First-principles data

compound; symmetry; case; theory; remark; result; experimental value
Sn2CN4; Aea2; -; r2SCAN; -; energy of formation 0.25 eV per atom; -
ordered Sn0.5Ge0.5Pb2; P3m1; -; r2SCAN; -; volume 37.4 Å³ per atom; -
MnNiCu2; I-4m2; -; r2SCAN; without LO-TO splitting; top optical phonon 268 cm⁻¹; -
Ti3Cu2; I4/mmm; fixed Zr3Cu2 cell; r2SCAN; -; computed band gap 0.00 eV; -
HfO2; Pca21; -; r²SCAN+D3(BJ)-ATM; doubtful: it includes the strain energy of another functional's geometry; energy of formation -3.81 eV per atom; HfO2 (phase not stated): formation enthalpy = -1113 kJ/mol, or -3.845 eV/atom (298 K)
Zn4As2IBr; I-4; +0.8% biaxial strain in the (100) plane; GLLB-SC; -; computed band gap 2.14 eV; -
VTaCO; P-6m2; -; LAK; -; energy of formation -0.89 eV per atom; -
In4AlAs3Sb2; R3m; -1.5% (0001) biaxial strain; HSE06; -; "density of states within about 0.2 eV of the Fermi level 0.023 states/eV per atom; energy relative to the unstrained cell 4.813 meV/atom; mean in-plane stress, positive in tension -1.753 GPa"; -
Ag4Ge2S2Te3Se; P1; -; r2SCAN; -; energy of formation -0.16 eV per atom; -
K2ThCu2S4; C2/m; +1.5% (100) biaxial strain, out-of-plane dimension fixed; r2SCAN; -; computed band gap 1.41 eV; unstrained K2ThCu2S4 (C2/m): optical gap = 2.17 eV (at an unstated temperature, by optical spectroscopy)
ZrNb2ReS8; P3m1; -0.8% (0001) biaxial strain; rVV10; without LO-TO splitting; top optical phonon 381 cm⁻¹; -
β-krypton difluoride; -; -; r²SCAN+rVV10; -; volume 19.2 Å³ per atom; -
Ga2BAlN3P; Pm; -; BLYP; -; computed smallest direct gap 0.847 eV; -
Ba2HFI2; P-4m2; -; optB88-vdW; -; volume 28.9 Å³ per atom; -
TaGa2Al; I-4m2; -; SevenNet-l3i5 (machine-learned potential); without LO-TO splitting; top optical phonon 262 cm⁻¹; -
Nb3TiMo4; P4/mmm; -; MACE-MPA-0 (machine-learned potential); -; "elastic constant C44 23.40 GPa; Poisson's ratio (Hill average) 0.390; longitudinal speed of sound in a polycrystal 5.748 km/s; transverse speed of sound in a polycrystal 2.439 km/s; elastic Debye temperature 320.9 K"; -
CaTl2GeSe4; I-42m; -; r2SCAN; -; energy of formation -0.87 eV per atom; -
Ca6Mg2O; Fm-3m; -; LDA; -; energy of formation -0.73 eV per atom; -
Cd4SSeTe2; R3m; +1% biaxial strain in the (0001) plane, other dimensions held; PET-MAD-S 1.6 (machine-learned potential); -; "energy relative to the unstrained cell 1.853 meV/atom; mean in-plane stress, positive in tension 0.946 GPa"; -
Cu2Al3; I4/mmm; -; r2SCAN; -; "density 5.013 g/cm³; mean distance to the nearest neighbour 2.605 Å; lattice constant a 2.741 Å; lattice constant c 18.34 Å; mean distance from the Cu site to its 14 nearest neighbours 2.797 Å"; -
Ag2CuAsO4; P1; -; HSE06; -; mean electron mass 0.59 electron masses; -
GeTeH2; Cm; -; DD-RSH-CAM; -; computed smallest direct gap 3.005 eV; -
BaMg2AgGa; I4mm; -; HSE06; -; density of states within about 0.2 eV of the Fermi level 0.518 states/eV per atom; -
fluorite-type strontium chloride; Fm-3m; +1.2% (111) biaxial strain; PBEsol; -; "lowest optical phonon at the zone centre (negative if imaginary) 133.5 cm⁻¹; mean lattice thermal conductivity at 300 K 2.462 W/(m K); lattice thermal conductivity across the c axis at 300 K 2.374 W/(m K); lattice thermal conductivity along the c axis at 300 K 2.637 W/(m K); mean lattice thermal conductivity at 300 K with a single isotope of each element 2.477 W/(m K)"; unstrained SrCl2 (Fm-3m): thermal conductivity = 2.11 W/(m K) (ceramic, 300 K, hot-pressed, impure, corrected for 3 vol% TiO2 opacifier), thermal conductivity = 2.2074 W/(m K) (ceramic, 299.01 K, hot pressed with 3 vol% TiO2, corrected for TiO2 and radiation, radial heat flow)